Computed values

Hf2Ba2N3H3 (P-4m2), fixed Ba2Hf2N3F3 cell
functional: GGA-PBE
mean distance to the nearest neighbour: 2.300 Å
mean distance from the H site to its 2 nearest neighbours: 2.211 Å

Sn3GeO8 (C2/m)
functional: LDA
calculated smallest direct gap: 0.835 eV

TiMnCl6, sheet, biaxially strained in plane by +1.2%
functional: PBE+D2
largest spin moment on one atom: 4.219 μB

NbWC2 (R-3m), fixed CrNbC2 cell
functional: GGA-PBE
mean distance to the nearest neighbour: 2.152 Å
mean distance from the W site to its 6 nearest neighbours: 2.144 Å

face-centered cubic molybdenum
functional: LDA
volume: 15.2 Å³ per atom
experiment: Mo (Im-3m): volume 15.58 Å³/atom (diffraction)

ordered Ga0.5Al1.5O3 (R-3)
functional: SevenNet-l3i5 (machine-learned potential)
formation energy: -2.65 eV per atom

defect chalcopyrite manganese gallium sulfide, collinear AFM, moments changing sign from one (001) plane to the next
functional: GGA-PBEsol
net magnetic moment: 0.00 μB per atom

rock-salt hafnium monocarbide
functional: GGA-PBE
volume: 12.6 Å³ per atom

SnBe2LiGe (P4/nmm)
functional: r²SCAN
calculated band gap: 0.00 eV

ordered InSe0.75S0.25 (P3m1)
functional: LDA
remark: doubtful: the gap is so narrow that the bands may be inverted
mean electron effective mass: 0.05 electron masses

Co2PtNiAs2 (P-62m)
functional: PET-OMat-S (machine-learned potential)
lowest optical phonon at the zone centre (negative if imaginary): -54.35 cm⁻¹

CuNi (P-6m2), under biaxial strain of -3% in the (0001) plane
functional: LDA
remark: doubtful
density of states within about 0.2 eV of the Fermi level: 1.161 states/eV per atom

Zn2MgS3 (P3m1)
functional: SevenNet-l3i5 (machine-learned potential)
bulk modulus: 65 GPa

iron thiogallate, sheet
functional: GGA-PBEsol
remark: not the ground state
work function: 4.26 eV

AlGa3N2P2 (P3m1), under biaxial strain of -1% in the (11-20) plane
functional: PET-OMat-S (machine-learned potential)
volume: 15.8 Å³ per atom

MoS2, sheet, +1.6% uniaxial strain in its plane, at right angles to a shortest lattice vector, other dimensions held
functional: GGA-PBE
calculated smallest direct gap: 1.582 eV